1. OsO2 (P42/mnm): BLYP spin contribution to the Os magnetic moment 0.00 μB
2. LiCa3OsO6 (No. 167): revPBE+D3 spin contribution to the Os magnetic moment 1.22 μB; vs measured: ordered moment = 2.2 μB (for Os, neutron powder diffraction)
3. KOs2O6 (Fd-3m): MS2 spin contribution to the Os magnetic moment 0.00 μB
4. CsOs2O6 (No. 227): r²SCAN+rVV10 spin contribution to the Os magnetic moment 0.64 μB